{"compound": "manganese silicide (MnSi)", "space_group": "Pm-3m", "method": "DFT-LDA", "bulk modulus K [GPa]": 262, "experiment": "MnSi (P213): bulk modulus 167 GPa (X-ray diffraction in a diamond anvil cell)"}
{"compound": "F6GeLiRb", "space_group": "P312", "system": "[0001], [1-100] shear strain component = +2.4%", "method": "DFT (PBEsol)", "energy relative to the unstrained structure [meV atom⁻¹]": 0.393, "shearing stress (τ) [GPa]": 0.336}
{"compound": "distrontium copper trioxide (Sr2CuO3)", "space_group": "Immm", "method": "r2SCAN+D4", "calculated bandgap energy [eV]": 0.00, "experiment": "band gap 1.5 eV (single-chain cuprate)"}
{"compound": "Zn2Mn2S3Te", "space_group": "Pm", "method": "DFT (PBEsol)", "mean density of states in a window of roughly ±0.2 eV centred on EF [states/eV per atom]": 0.213, "maximum spin magnetic moment on a single atom [μB]": 3.700}
{"compound": "Ge7Si4Sn3", "space_group": "R3m", "method": "DFT (PBEsol)", "elastic stiffness c33 [GPa]": 137.9, "elastic stiffness c44 [GPa]": 37.13, "ν_VRH": 0.242, "empirical-model Hv [GPa]": 6.066, "polycrystalline P-wave velocity [km s⁻¹]": 4.974, "transverse sound velocity vt of the polycrystalline aggregate [km s⁻¹]": 2.900}
{"compound": "AlMg6Zn", "space_group": "Amm2", "method": "hybrid DFT (HSE06)", "ΔHf [eV per atom]": 0.01}
{"compound": "PdSn", "space_group": "P6_3/mmc", "method": "DFT-LDA", "volume per atom [Å³/atom]": 19.3, "experiment": "PdSn (Pnma): volume 18.74 Å³/atom (diffraction)"}
{"compound": "SSr4Te3", "space_group": "Pm-3m", "method": "DFT-LDA", "direction-averaged hole mass mh (harmonic mean) [m_0]": 0.354}